First-principles data

* Ga2SeS, sheet, uniaxially strained by +2% along a shortest lattice vector: DFT-PBE mean electron mass 0.19 electron masses
* monoclinic IrBi2 (space group P21/c): DFT-PBEsol density 13.74 g/cm³, mean distance to the nearest neighbour 2.713 Å, lattice constant a 6.899 Å, lattice constant b 6.816 Å, lattice constant c 6.989 Å, β of the conventional cell 116.2 ° [measured: a = 6.901, b = 6.788, c = 6.962 Å (powder, cell quoted from ICSD 424397, on the paper's own axes)]
* YPtSn2 (space group P4/mmm): WC density of states within about 0.2 eV of the Fermi level 0.498 states/eV per atom
* orthorhombic BN (boron nitride) (space group Fmm2), -1.2% uniaxial deformation along [100]: rev-vdW-DF2 theoretical smallest direct gap 4.529 eV [measured: BN (hexagonal layered, P63/mmc): smallest direct gap = 6.36 eV (film, 300 K, photocurrent excitation spectroscopy)]
* Zn2PBr (space group R3m): DFT (LDA) energy of formation -0.39 eV per atom
* orthorhombic Nb2PbS (space group Imm2): DFT-PBE density of states within about 0.2 eV of the Fermi level 0.720 states/eV per atom, mean Fermi velocity 2.714 10⁵ m/s
* trigonal Sn3SSe2 (space group P-3m1): DFT-PBE volume 26.7 Å³ per atom
* cubic SnSi7 (space group P-43m): PET-OMAD-S (machine-learned potential) energy of formation 0.07 eV per atom
* trigonal Ta2VMoC2 (space group P3m1): DFT (r2SCAN) theoretical band gap 0.00 eV
* fcc platinum, +0.8% biaxial strain parallel to (001): PET-OMAD-S (machine-learned potential) volume 15.0 Å³ per atom [measured: unstrained Pt (Fm-3m): volume = 15.08 Å³/atom (diffraction)]
* orthorhombic NaFeHf2O6 (space group Amm2): DFT (r2SCAN) (remark: not the ground state; doubtful) lattice constant c 6.061 Å
* monoclinic Li2NiAlO4 (space group C2/m), (001) in-plane biaxial strain of +1.5%, no out-of-plane cell relaxation: DFT-PBEsol mean distance to the nearest neighbour 1.938 Å, shortest distance from Ni to its first shell of neighbours 1.918 Å, longest distance from Ni to its first shell of neighbours 1.986 Å
* rhombohedral Ba3Au2 (space group R-3), -2% biaxial strain parallel to (0001): PBE+D3 density of states within about 0.4 eV of the Fermi level 0.802 states/eV per atom
* rhombohedral Ag3AsSe3 (space group R3c), 6 GPa: DFT (r2SCAN) volume 20.7 Å³ per atom [measured: Ag3AsSe3 (R3c) at ambient pressure: volume = 23.06 Å³/atom (diffraction)]
* rhombohedral YInN2 (space group R-3m): DFT-PBEsol bulk modulus 172 GPa
* tetragonal SnGe (space group I-4m2): DFT-PBEsol energy of formation 0.10 eV per atom
* MnGa2S4 (space group I-4), spins alternating (110) planes: DFT-PBE largest spin moment on one atom 4.250 μB
* tetragonal Sr2SnRuO6 (space group I4/m): MACE-MPA-0 (machine-learned potential) volume 13.2 Å³ per atom
* monoclinic Ga2AlP3 (space group Cm): DFT-PBEsol theoretical smallest direct gap 1.480 eV
* hexagonal FeBC (space group P-6m2): DFT-PBE energy of formation 0.17 eV per atom
* monoclinic ZrTi3O8 (space group Pm): DFT-PBE volume 18.0 Å³ per atom
* trigonal Nb3W2Mo (space group P3m1), -1.6% uniaxial deformation along [11-20]: optB88-vdW density of states within about 0.2 eV of the Fermi level 0.606 states/eV per atom, energy relative to the unstrained cell 2.679 meV/atom, uniaxial stress, positive in tension -3.181 GPa
* monoclinic Ga4PSb2As (space group Pm): MACE-MPA-0 (machine-learned potential) (remark: without LO-TO splitting) top optical phonon 328 cm⁻¹
* trigonal Ge3C (space group P3m1), 4 GPa: DFT (LDA) lattice constant a 3.523 Å, lattice constant c 11.88 Å, density 5.979 g/cm³, mean distance to the nearest neighbour 2.103 Å, shortest distance from C to its first shell of neighbours 1.956 Å, longest distance from C to its first shell of neighbours 2.110 Å